First-principles data

Crystal, Space group, System, Functional, Remark, Result, experimental value
Zr₃SSeTe₄, "P3m1, #156", -1% (0001) biaxial strain, r2SCAN+rVV10, -, V/N 28.3 Å³ per atom, -
La₂NiCu₃, "Pmm2, #25", -, r2SCAN+rVV10, -, density of states within about 0.2 eV of the Fermi energy 0.686 states/eV per atom, -
V2MoO8, Cmm2, +2% uniaxial strain along [100], MACE-MPA-0 (machine-learned potential), -, strain-induced change in total energy 3.290 meV atom⁻¹; σ_uniaxial (tensile > 0) 3.833 GPa, -
Ti₃InN, "Pm3̄m, #221", -, PBEsol, -, formation energy per atom -0.99 eV/atom, -
Fr₂NaGaF₆, "Fm3̄m, #225", -, r2SCAN+D3(BJ)-ATM, -, "relative permittivity εr (electronic contribution, averaged over directions) 2.384; directionally averaged long-wavelength refractive index 1.544; extraordinary minus ordinary refractive index 0.000", -
GaAlAsSb, "R3m, #160", -, PBEsol, -, formation energy per atom -0.19 eV/atom, -
MgGa₂Se₂Te₂, "P1, #1", -, HSE06, -, theoretical direct band gap 2.434 eV, -
Ruddlesden–Popper Sr₃Ti₂O₇, "I4/mmm, #139", -0.8% (001) biaxial strain, revM06, -, theoretical band gap 5.54 eV, "unstrained Sr3Ti2O7 (I4/mmm): band gap 3.14 eV (powder, UV-visible diffuse reflectance)"
CsCl-type barium telluride, -, -1.5% (001) biaxial strain, PBEsol, -, theoretical band gap 0.46 eV, -
orthorhombic silicon diselenide, -, under 2 GPa, HSE06+D3(BJ), -, theoretical direct band gap 2.731 eV, -
LaRu₂SiAs, "I4mm, #107", -0.5% (001) biaxial strain, PBEsol, -, density of states within about 0.2 eV of the Fermi energy 0.461 states/eV per atom; strain-induced change in total energy 0.928 meV atom⁻¹; average in-plane stress (tensile positive) -1.571 GPa, -
iridium(IV) sulfide (IrS₂), "P4₂/mnm, #136", -, PBEsol, -, theoretical band gap 0.00 eV, IrS2 (Pnma): optical gap 0.9 eV (298 K)
HfZrSe₂Te₂, "P3̄m1, #164", +1% (0001) biaxial strain, vdW-DF3-opt1, -, density of states within about 0.2 eV of the Fermi energy 0.257 states/eV per atom; strain-induced change in total energy 1.538 meV atom⁻¹; average in-plane stress (tensile positive) 1.011 GPa, -
SrGeSn₂O₆, "Imm2, #44", -, SevenNet-0+D3(BJ) (machine-learned potential), -, G_VRH 46.25 GPa; E_Hill 123.0 GPa; Poisson's ratio (Hill) 0.330; aggregate compressional wave velocity VP 5.531 km/s; polycrystalline transverse sound velocity 2.787 km/s; Debye temperature ΘD from the average sound velocity 388.2 K, -
Sn4GeSi3, Cm, -, optB88-vdW, doubtful: it includes the strain energy of another functional's geometry, formation energy per atom 0.14 eV/atom, -
YAgSe₂, "C2/m, #12", -, DD-r2SCANH, -, theoretical band gap 2.96 eV, -
Pt3Si2, P-3m1, -, HSE06, -, density of states within about 0.2 eV of the Fermi energy 0.315 states/eV per atom, -
Ag₂RuBr₆, "Fm3̄m, #225", -, OFR2, not the ground state, V/N 25.9 Å³ per atom, -
ordered CsCl₀.₂₅Br₀.₇₅, "Pm3̄m, #221", using the Fr₄ClBr₃ cell parameters, PBEsol, -, "lowest optical-branch frequency at the BZ center (negative for an imaginary mode) 27.40 1/cm; relative permittivity εr (electronic contribution, averaged over directions) 2.524; directionally averaged long-wavelength refractive index 1.589; extraordinary minus ordinary refractive index 0.000", -
Na6OSI2, Fm-3m, -, MACE-MPA-0 (machine-learned potential), without LO-TO splitting, top zone-centre optical mode 323 1/cm, -
YAu₂Ge₂, "I4/mmm, #139", under 9 GPa, LDA, -, density of states within about 0.2 eV of the Fermi energy 0.221 states/eV per atom, -
YMnFeAl₂C, "Pmmm, #47", -, HSE06, -, theoretical band gap 0.00 eV, -
Cd₃SnS₂Se₂, "Cmmm, #65", -, rev-vdW-DF2, -, Debye temperature ΘD from the average sound velocity 256.5 K, -
LuScIn₄S₈, "C2/m, #12", -, PET-MAD-S 1.6 (machine-learned potential), -, G_VRH 16.36 GPa; E_Hill 44.91 GPa; highest Γ-point phonon frequency of the simulation cell 299.5 1/cm; formation energy referenced to the Imma phases of ScIn₂S₄ and LuIn₂S₄ 1.465 meV atom⁻¹; Poisson's ratio (Hill) 0.372; aggregate compressional wave velocity VP 4.180 km/s, -
PdO₂F₂, "P1̄, #2", -, r2SCAN+rVV10, without LO-TO splitting, top zone-centre optical mode 1190 1/cm, -
Mg₂Cu₃As, "R3̄m, #166", -, HSE06, -, lowest optical-branch frequency at the BZ center (negative for an imaginary mode) 79.90 1/cm, -
CaTaNO₂, "P4mm, #99", -, SevenNet-l3i5 (machine-learned potential), without LO-TO splitting, top zone-centre optical mode 760 1/cm, -
Zn₅S₃SeTe, "R3m, #160", +1.5% (101̄0) biaxial strain, PET-OMat-S (machine-learned potential), -, lowest optical-branch frequency at the BZ center (negative for an imaginary mode) 35.20 1/cm, -
CaLaRu4P4, Cmmm, -, r2SCAN, -, average nearest-neighbor distance around La (CN = 16) 3.284 Å, -
WPtAg, "P4/nmm, #129", "(001) in-plane biaxial strain of +2.4%, no out-of-plane cell relaxation", r2SCAN, -, average nearest-neighbour interatomic distance 2.767 Å; shortest bond length from Pt to its first coordination sphere 2.723 Å; maximum distance from Pt to its first-shell neighbors 2.970 Å, -
carbon dioxide (CO₂), "R3̄m, #166", -, LDA, -, V/N 12.4 Å³ per atom, "CO2 (Pa-3): volume 14.82 Å³/atom (150 K, diffraction)"
LaMg₆In₂, "P4/mmm, #123", -, PBEsol, -, B0 45 GPa, -